{"formula": "Tl3AsSe3", "sg": "R3m", "case": "+0.75% uniaxial strain along [1-100]", "xc": "GW (G0W0 from PBEsol)", "calculated bandgap [eV]": 0.70, "experiment": "unstrained Tl3AsSe3 (R3m): band gap = 1.3 eV"}
{"formula": "NaBaHfNbO6", "sg": "F-43m", "xc": "SevenNet-l3i5+D3(BJ) (machine-learned potential)", "K_0 [GPa]": 173}
{"formula": "ScRhPtSn", "sg": "I-4m2", "xc": "BEEF-vdW", "⟨v_F⟩ [10⁵ m/s]": 2.566}
{"formula": "Fe3Pd4", "sg": "R3", "xc": "EAM (force field)", "c44 [GPa]": 43.54, "Voigt-Reuss-Hill Poisson ratio ν_VRH": 0.374, "isotropic aggregate V_P [km s⁻¹]": 4.912, "aggregate shear-wave velocity V_S [km s⁻¹]": 2.206, "Debye temperature (elastic) [K]": 311.3}
{"formula": "Sc2Zn2O5", "sg": "P-3m1", "xc": "rev-vdW-DF2", "K_0 [GPa]": 76}
{"formula": "Li2PtF6", "sg": "Fm-3m", "xc": "HSE06 hybrid DFT", "calculated min. direct gap [eV]": 4.791}
{"formula": "ZrPdSi", "sg": "Pnma", "case": "+4.5% biaxial strain in the (001) plane", "xc": "r2SCAN meta-GGA", "cell parameter a [Å]": 6.934, "b [Å]": 4.075, "lattice parameter c [Å]": 7.394, "D_calc [g/cm^3]": 7.177, "mean nearest-neighbour (NN) spacing [Å]": 2.606, "minimum first-shell coordination distance d_min of Zr [Å]": 2.805, "experiment": "ZrPdSi (Pnma): a = 6.59, b = 3.89, c = 7.57 Å (quoted from experiment, on the paper's own axes)"}
{"formula": "GaAl4BP6", "sg": "P3m1", "xc": "DFT (PBEsol)", "reciprocal of the direction-averaged inverse hole effective mass [m_0]": 0.333, "Voigt–Reuss–Hill shear modulus [GPa]": 49.41, "aggregate Young's modulus Y (VRH) [GPa]": 125.7, "c11 [GPa]": 158.0, "c12 [GPa]": 57.90}
{"formula": "ZrTa2Ti3Ge2Si", "sg": "Amm2", "xc": "DFT (PBEsol)", "formation enthalpy [eV/atom]": -0.68}
{"formula": "Cd2SnSiAs4", "sg": "I-42m", "xc": "DFT-LDA", "electronic density of states near the Fermi level (within about 0.2 eV) [states/eV per atom]": 0.125}
{"formula": "AlTaNi2", "sg": "P4/mmm", "xc": "r2SCAN meta-GGA", "formation enthalpy [eV/atom]": -0.43}
{"formula": "HfTiMo2O10", "sg": "P-1", "xc": "r2SCAN+rVV10", "electron effective mass m* [m_0]": 1.21}
{"formula": "Mn3Ir", "sg": "P63/mmc", "case": "at 2 GPa", "xc": "PBEsol+DMFT", "highest long-lived on-site d-electron moment in the paramagnetic (PM) phase [μ_B]": 0.361, "largest instantaneous d-shell magnetic moment [μ_B]": 2.076, "quasi-particle mass in units of the bare band mass": 1.457}
{"formula": "Cu2TeI6", "sg": "R-3", "xc": "PET-MAD-S 1.6+D3(BJ) (machine-learned potential)", "volume [A^3/atom]": 34.7}
{"formula": "TaNbPd6", "sg": "P21/m", "case": "at 4 GPa", "xc": "r2SCAN meta-GGA", "volume [A^3/atom]": 15.0}
{"formula": "Ca4Sn2S3O5", "sg": "Pm", "case": "-1% biaxial strain in the (001) plane", "xc": "r2SCAN meta-GGA", "electron effective mass m* [m_0]": 0.35}
{"formula": "Hf2Ni3Si4", "sg": "P-3m1", "xc": "DFT (PBEsol)", "formation enthalpy [eV/atom]": -0.47}
{"formula": "LaVO3", "sg": "C2/m", "xc": "r2SCAN meta-GGA", "remark": "doubtful: the gap is so narrow that the bands may be crossed or inverted", "calculated bandgap [eV]": 0.09, "experiment": "LaVO3 (Pnma): band gap = 1.1 eV (optical spectroscopy)"}
{"formula": "ScGeBiTe4", "case": "2D sheet, +0.75% biaxial strain in its plane", "xc": "HSE06 hybrid DFT", "mean nearest-neighbour (NN) spacing [Å]": 2.959, "thickness between the outermost atoms [Å]": 10.55, "minimum first-shell coordination distance d_min of Sc [Å]": 2.856, "distance from scandium to the furthest atom in its first coordination sphere [Å]": 3.107}
{"formula": "NbRe3S2Se6", "sg": "P-6m2", "xc": "rev-vdW-DF2", "D_calc [g/cm^3]": 8.238, "mean nearest-neighbour (NN) spacing [Å]": 2.505, "cell parameter a [Å]": 3.332, "lattice parameter c [Å]": 24.94, "⟨d⟩ from the Re site to its 6 NNs [Å]": 2.495}
{"formula": "Al6N5As", "sg": "R3", "case": "-1% biaxial strain in the (0001) plane", "xc": "rSCAN", "reciprocal of the direction-averaged inverse hole effective mass [m_0]": 0.874}
{"formula": "Sr3Rh7Cu2", "sg": "R-3m", "case": "at 2.5 GPa", "xc": "BEEF-vdW", "electronic density of states near the Fermi level (within about 0.4 eV) [states/eV per atom]": 1.136}
{"formula": "AuBiTe", "sg": "C2/c", "case": "on the lattice of AuSbTe", "xc": "HSE06 hybrid DFT", "mean nearest-neighbour (NN) spacing [Å]": 2.743, "⟨d⟩ from the Bi site to its 4 NNs [Å]": 2.934}
{"formula": "CdZn4SeTe4", "sg": "Cm", "xc": "HSE06@PBE", "calculated bandgap [eV]": 1.08}